compound & space group & case & experiment & theory & remark & result \\
\hline
tetragonal NiCuAl$_2$ & P4/mmm, No. 123 & (110) surface plane, 8.2 Å thin film & - & DFT-PBEsol & doubtful & DOS within ~0.2 eV of E$_F$ 0.365 states/eV per atom \\
CuAu-ordered GaAs$_{0.5}$P$_{0.5}$ & - & - & GaAs0.5P0.5 (alloy, F-43m): band gap 2.0 eV (300 K) & HSE06@PBE & - & calculated electronic band gap 1.84 eV \\
trigonal MgGeN$_2$ (magnesium germanium nitride) & P3m1, No. 156 & (11$\bar{2}$0) surface plane, 8.1 Å thin film & - & DFT-PBE & - & average nearest-neighbor distance ⟨d$_{NN}$⟩ 1.879 angstrom; film thickness (nucleus to nucleus) 6.948 angstrom; closest atom–atom distance 1.756 angstrom \\
MgO (magnesium monoxide) & - & - & - & DFT-PBE & - & highest Γ-point phonon frequency of the simulation cell 534.1 cm-1 \\
orthorhombic NbPSe & Immm, No. 71 & - & volume 17.15 Å³/atom (diffraction) & DFT-r2SCAN & - & average volume per atom 17.6 A^3/atom \\
tetragonal Zn$_2$SiO$_4$ (zinc orthosilicate) & I$\bar{4}$2d, No. 122 & neutral interstitial lithium, 28-atom cell, μ$_i$ = μ$_i$(pure element) & - & DFT-PBEsol & - & energy of formation 0.75 eV \\
monoclinic ordered HgS$_{0.6}$Te$_{0.4}$ & Cm, No. 8 & neutral vacancy on the mercury sublattice (site 5 of 5), 30-atom cell, μ$_i$ = μ$_i$(pure element) & - & DFT-PBE & - & energy of formation 1.17 eV \\
2H-stannic sulfide & - & nanosheet, 2 monolayers & - & PBE+D3(BJ) & - & energy of cleavage 0.33 J m-2 \\